{"formula": "Sr2GeTcO6", "sg": "P4/mcc", "xc": "r²SCAN+rVV10", "maximum local moment m_max [μB]": 1.49, "magnetisation μ0M [T]": 0.00, "FM stabilisation energy against the most favourable competing order [meV per magnetic atom]": -206}
{"formula": "AgNiCl4", "sg": "P1", "xc": "r²SCAN+U", "maximum local moment m_max [μB]": 1.68, "magnetisation μ0M [T]": 0.00, "FM stabilisation energy against the most favourable competing order [meV per magnetic atom]": -2}
{"formula": "Li2NiF4", "sg": "P1", "xc": "r²SCAN", "maximum local moment m_max [μB]": 1.70, "magnetisation μ0M [T]": 0.20, "FM stabilisation energy against the most favourable competing order [meV per magnetic atom]": -19}
{"formula": "CaDyV2O6", "sg": "P21", "xc": "r²SCAN+U", "remark": "4f moments left out; the magnetic order is undecided", "maximum local moment m_max [μB]": 1.39, "magnetisation μ0M [T]": 0.32, "FM stabilisation energy against the most favourable competing order [meV per magnetic atom]": 0.0}
{"formula": "CuCr2Se4", "sg": "P-3m1", "lab value": "CuCr2Se4 (normal spinel, Fd-3m): saturation moment per atom 0.706 μB; CuCr2Se4 (spinel, Fd-3m): ordered moment 2.8079 μB (for Cr, 4.2 K, B site)", "xc": "r²SCAN", "maximum local moment m_max [μB]": 3.13, "magnetisation μ0M [T]": 0.43, "modulus of the electron spin polarization P(EF) [%]": 82, "FM stabilisation energy against the most favourable competing order [meV per magnetic atom]": 35}
{"formula": "Rb2NiPdF6", "sg": "P4/mmm", "xc": "r²SCAN+U", "maximum local moment m_max [μB]": 1.71, "magnetisation μ0M [T]": 0.00}
{"formula": "Li2NiW2O8", "sg": "P-1", "lab value": "ordered moment 1.8 μB (for Ni, at 1.5 K, by neutron diffraction, on a powder)", "xc": "GGA-PBE", "maximum local moment m_max [μB]": 1.54, "magnetisation μ0M [T]": 0.00, "FM stabilisation energy against the most favourable competing order [meV per magnetic atom]": -14}
{"formula": "AuUSe", "sg": "I4/mmm", "xc": "GGA-PBE", "maximum local moment m_max [μB]": 2.43, "magnetisation μ0M [T]": 0.51, "modulus of the electron spin polarization P(EF) [%]": 86, "FM stabilisation energy against the most favourable competing order [meV per magnetic atom]": 37}
{"formula": "FeV2O4", "sg": "Fddd", "lab value": "FeV2O4 (spinel, Fd-3m): saturation moment per atom 0.151 μB", "xc": "r²SCAN+U", "maximum local moment m_max [μB]": 3.32, "magnetisation μ0M [T]": 0.00}
{"formula": "Co2BeGe2", "sg": "P-4c2", "xc": "r²SCAN", "maximum local moment m_max [μB]": 0.12, "magnetisation μ0M [T]": 0.00, "modulus of the electron spin polarization P(EF) [%]": 34, "FM stabilisation energy against the most favourable competing order [meV per magnetic atom]": 0.0}
{"formula": "V3Fe4Cu", "sg": "Cmmm", "xc": "r²SCAN", "remark": "the magnetic order is undecided", "maximum local moment m_max [μB]": 2.66, "magnetisation μ0M [T]": 0.15, "modulus of the electron spin polarization P(EF) [%]": 16, "FM stabilisation energy against the most favourable competing order [meV per magnetic atom]": -8}
{"formula": "RbFeAl2F9", "sg": "Cmmm", "xc": "GGA-PBE", "maximum local moment m_max [μB]": 3.22, "magnetisation μ0M [T]": 0.00, "FM stabilisation energy against the most favourable competing order [meV per magnetic atom]": -68}